With r2SCAN, we obtain for the HfCuSiAs (100) surface (P4/nmm, tetragonal) (5.4 Å thick film) a theoretical band gap of 0.00 eV.
With HSE06, we obtain for the epsilon-Cu$_3$Sn (001) surface (Pmmn, orthorhombic) (4.8 Å thick film) a theoretical band gap of 0.00 eV. When bulk Cu3Sn (Cmcm) is measured, the band gap is 0 eV (metallic, no gap).
Calculations on the (10$\bar{1}$0) surface of ScPt$_3$Al$_2$ intermetallic (P6$_3$/mmc, hexagonal) (11.1 Å thick film) with PBEsol yield a theoretical band gap of 0.00 eV.
With HSE06, we obtain for the (11-20) surface of YScCu2O4 (P-3m1) (6.7 Å film) a theoretical band gap of 3.44 eV.